DFT results

compound, symmetry, theory, remark, result, experiment
cubic ordered In0.75Ga0.25Sb, P-43m, HSE06 hybrid DFT, -, calculated least direct gap 0.40 eV; calculated band gap with spin-orbit coupling 0.15 eV, -
orthorhombic Sb2Se3, -, r2SCAN+rVV10, -, calculated least direct gap 1.14 eV, smallest direct gap = 1.22 eV
orthorhombic Rb2SiAs2, Ibam, HSE06 hybrid DFT, -, calculated least direct gap 2.18 eV, -
orthorhombic CsCuZrSe3, Cmcm, r2SCAN meta-GGA, -, calculated least direct gap 0.54 eV, -
triclinic ordered Cs0.5Li3.5P2O7, P-1, HSE06 hybrid DFT, -, calculated least direct gap 7.27 eV, -
Gd2ZrO5, Cmcm, HSE06 hybrid DFT, -, calculated least direct gap 5.59 eV, -
Ba5Ga4Se10, Fmm2, HSE06 hybrid DFT, -, calculated least direct gap 2.85 eV; calculated band gap with spin-orbit coupling 2.81 eV, -
m-ZrO2, -, HSE06 hybrid DFT, -, calculated least direct gap 5.26 eV, "smallest direct gap = 5.3 eV (monoclinic, electron energy loss spectroscopy)"
RbLaCdS3, Cmcm, HSE06 hybrid DFT, -, calculated least direct gap 3.51 eV, -
orthorhombic Na3CuCl4, Pmn2_1, HSE06 hybrid DFT, -, calculated least direct gap 3.74 eV, -
spinel ZnRh2O4, -, HSE06 hybrid DFT, -, calculated least direct gap 2.92 eV, "band gap = 2.1 eV (normal spinel, approximate value, ligand-field gap)"
monoclinic Sr2SiS4, P2_1/m, HSE06 hybrid DFT, -, calculated least direct gap 4.17 eV, "band gap = 4.35 eV (monoclinic P21/m, powder, diffuse reflectance)"
tetragonal CsBrO4, I4_1/amd, HSE06 hybrid DFT, -, calculated least direct gap 5.60 eV, -
rhombohedral Li2TcI6, R-3, HSE06 hybrid DFT, -, calculated least direct gap 1.82 eV, -
hexagonal KZnAs, P6_3/mmc, HSE06 hybrid DFT, -, calculated least direct gap 1.16 eV; calculated band gap with spin-orbit coupling 1.07 eV, -
spinel Lu2MgS4, -, HSE06 hybrid DFT, -, calculated least direct gap 2.88 eV; calculated band gap with spin-orbit coupling 2.83 eV, -
Ga4SnSb2Te, I-42m, HSE06 hybrid DFT, -, calculated least direct gap 0.67 eV; calculated band gap with spin-orbit coupling 0.45 eV, -
rhombohedral SmBi3O6, R3, HSE06 hybrid DFT, 4f levels left out, calculated least direct gap 3.55 eV; calculated band gap with spin-orbit coupling 2.99 eV, -
tetragonal CuCd2GaTe4, I-42m, HSE06 hybrid DFT, -, calculated least direct gap 1.29 eV; calculated band gap with spin-orbit coupling 1.02 eV, -
CuPO3, R-3, HSE06 hybrid DFT, -, calculated least direct gap 3.73 eV, -
brookite TiO2, -, HSE06 hybrid DFT, -, calculated least direct gap 3.91 eV; density 4.16 g/cm³; energy above competing phases 17 meV/atom, "band gap = 3.2 eV (brookite), density = 4 g/cm³ (brookite)"
rhombohedral K5CuSb2, R-3m, HSE06 hybrid DFT, -, calculated least direct gap 1.56 eV; calculated band gap with spin-orbit coupling 1.25 eV, -
AgAsS, Pnma, HSE06 hybrid DFT, -, calculated least direct gap 0.72 eV; density 5.02 g/cm³; energy above competing phases 10 meV/atom, -
Be2Si2SbP3, C2, HSE06 hybrid DFT, -, calculated least direct gap 1.47 eV; calculated band gap with spin-orbit coupling 1.31 eV, -